DFT results

Compound	Symmetry	System	Functional	Remark	Result	experiment
K4InI3Br2	C2/m	ε_[010] = +2%, uniaxial	GGA-PBEsol	-	theoretical Eg (direct) 2.626 eV	-
orthorhombic Cu2ZnSiS4	-	ε_[001] = +2.25%, uniaxial	GW (G0W0 from r²SCAN)	-	theoretical Eg (direct) 2.212 eV	unstrained Cu2ZnSiS4 (wurtz-stannite, Pmn21): smallest direct gap = 3.39 eV (single crystal, E perpendicular to c, extrapolated to 0 K, piezoreflectance)
ordered Sn0.125Si0.875	Cm	biaxially strained by -0.8% in the (001) plane	GFN1-xTB (tight binding)	doubtful: the gap is so narrow that the bands may be crossed or inverted	theoretical Eg (direct) 0.474 eV	-
tetragonal SiS2	-	-	HSE	-	theoretical Eg (direct) 4.346 eV	-
Ba4Tl3InP4	Cm	-	HSE	-	theoretical Eg (direct) 1.312 eV; reciprocal of the direction-averaged inverse hole effective mass 0.456 m₀	-
B4PAsSb2	Pmm2	-	HSEsol	-	theoretical Eg (direct) 0.898 eV	-
ordered Ga0.75Al0.25P	P3m1	-	r²SCAN0	-	theoretical Eg (direct) 3.258 eV	-
zinc-blende AlP	F-43m	+1.5% biaxial strain in the (111) plane	r²SCAN	-	theoretical Eg (direct) 3.545 eV	unstrained AlP (F-43m): smallest direct gap = 3.6 eV (298 K, at zone centre)
ordered Mg0.75Zn0.25O	P4/mmm	uniaxial [100] strain of -4.5%, laterally clamped	B1WC	-	theoretical Eg (direct) 5.289 eV	-
ordered MgS0.25Te0.75	Cm	(001) plane strained biaxially by +2%, remaining dimensions unchanged	r²SCAN	-	theoretical Eg (direct) 2.407 eV	-
ScO2	C2/m	-	GGA-PBEsol	-	theoretical Eg (direct) 3.541 eV	-
MgCa2F6	P-31m	+3% uniaxial strain along [0001]	LDA	-	theoretical Eg (direct) 6.908 eV	-
ordered Cd0.75Zn0.25O	I4/mmm	-	rSCAN	doubtful: the gap is so narrow that the bands may be crossed or inverted	theoretical Eg (direct) 1.509 eV	Cd0.75Zn0.25O (alloy, Fm-3m): optical gap = 2.8 eV
Ba2AuAs	R-3m	-	GGA-PBEsol	-	theoretical Eg (direct) 0.575 eV	-
CaO2	Immm	at 10 GPa	r²SCAN	-	theoretical Eg (direct) 3.031 eV	-
NbOClBr2	C2	-0.8% uniaxial strain along [100]	LDA	-	theoretical Eg (direct) 1.971 eV	-
Al3PAs2	Pmm2	-	SCAN0	-	theoretical Eg (direct) 2.930 eV	-
CaAl2Te4	P4/nbm	-	TASK	-	theoretical Eg (direct) 2.757 eV	-
GaAl2P2As	P3m1	biaxially strained by +2.25% in the (0001) plane	GGA-PBEsol	-	theoretical Eg (direct) 1.138 eV	-
ZrS2	R-3m	-	HSE06+D3(BJ)	-	theoretical Eg (direct) 2.240 eV	-
B2Cl3I3	P-6	at 1.5 GPa	LDA	-	theoretical Eg (direct) 2.322 eV	-
Cs2AuAs	Cmcm	pressure: 8 GPa	rSCAN	-	theoretical Eg (direct) 0.855 eV	-
InSe	C2/m	biaxially strained by +1.5% in the (100) plane	r²SCAN+D3(BJ)	doubtful: it relaxed to a cell whose proportions differ from the given one's by over 8%	theoretical Eg (direct) 1.566 eV	unstrained InSe (hexagonal layered): smallest direct gap = 1.4 eV
Na2ThAs2	P-3m1	-	HSE	-	theoretical Eg (direct) 2.087 eV	-